Calculated properties

- Nb7Mo in P4/mmm, #123, Mo_Nb⁰ center (site 2 of 4), 32-atom supercell: DFT-r2SCAN mean outward shift of the defect site's first shell of neighbours -0.035 Å, largest shift of a host atom 0.040 Å
- BaRh2Zn2 in I4/mmm, La substituting for Ba, 1 in 5: DFT-r2SCAN density of states within about 0.4 eV of the Fermi level 0.385 states/eV per atom
- alpha-diarsenic tritelluride in C2/m, #12, Mo_Te center (site 1 of 3), 1-in-18 replacement: rev-vdW-DF2 mean distance from the doped site to its 3 nearest neighbours 2.528 Å, change in volume per atom -4.309 %
- LaPTe(010) in Pnma, #62, thickness t = 8.0 Å: DFT-r2SCAN mean distance to the nearest neighbour 2.727 Å, distance between the film's outermost nuclei 6.983 Å, shortest distance between two atoms 2.120 Å
- Hf6VSb2 in P31m, neutral C interstitial, 27-atom cell, from the pure elements: r²SCAN+SOC (remark: doubtful: it includes the strain energy of another functional's geometry) formation energy -1.07 eV
- Ba2Cu2Cd2S5 in C2/m, #12: LDA+U calculated smallest direct gap 1.197 eV; vs measured: band gap = 2.21 eV (UV-vis diffuse reflectance)
- ScAgCuIn in F-43m, #216: DFT-r2SCAN density of states within about 0.4 eV of the Fermi level 0.364 states/eV per atom
- TiNb2Co4Ag in C2/m, #12: PET-OMat-S (machine-learned potential) volume 13.9 Å³/atom
- Rb2PdCl3I in Amm2, #38: r²SCAN+rVV10 volume 33.5 Å³/atom
- SnSb2Te4 in R-3m, #166, Mo_Sb center, 1-in-8 replacement: r²SCAN+rVV10 net spin moment of the cell 3 μB, largest spin moment on one atom 2.369 μB
- SrLaIr2Ge4 in Amm2, #38: DFT-r2SCAN calculated band gap 0.00 eV
- Ba2CdSb2 in Ibam, #72: DFT-HSE06 calculated widest gap near the Fermi level 0.763 eV, calculated gap between filled and empty levels 0.763 eV
- InAl2B in C2/m, #12: DFT-PBEsol density of states within about 0.4 eV of the Fermi level 0.292 states/eV per atom
- Fr4AuCl3 in Cmmm, #65, Au_i⁰ center, 32-atom simulation cell, with respect to the elemental phases: DFT-HSE06 formation energy 1.39 eV
- BaLaPd2As2 in P-3m1, neutral Pd vacancy, 24-atom cell, from the pure elements: DFT-PBEsol formation energy 1.21 eV
- Ag4Cu in P4/mmm, (110) surface, 4.0 Å film: DFT-HSE06 (remark: doubtful: it includes the strain energy of another functional's geometry) surface energy 0.91 J/m2
- Cu2MoCl6, neutral Cl vacancy in a sheet, 36-atom cell: WC calculated widest gap near the Fermi level 0.610 eV, calculated gap between filled and empty levels 0.000 eV
- Pb3Sn2Se5 in R-3m, (11-20) surface, 4.3 Å film: MVS electron affinity 3.24 eV
- cubic antiperovskite Sr3SnO, Te_Sn center, 1-in-8 replacement: DFT-HSE06 calculated gap between filled and empty levels 0.000 eV
- V5Al3 in I4/mmm, #139: DFT-PBEsol volume 13.7 Å³/atom
- Fe5PtPdNi3 in Amm2, #38: DFT-HSE06 calculated band gap 0.00 eV
- Na2TlNbO4 in I-42m, (100) surface, 11.8 Å film: DFT-PBEsol ionization energy 6.22 eV
- CaMgF4 in C2/c, (010) surface, 10.8 Å film: DFT-HSE06 surface energy 0.48 J/m2
- ordered Cd0.8Hg0.2S0.4Se0.6 in P1, #1, Se_S⁰ center (next to 4 Cd), 30-atom supercell: DFT-HSE06 calculated widest gap near the Fermi level 1.279 eV, calculated gap between filled and empty levels 1.279 eV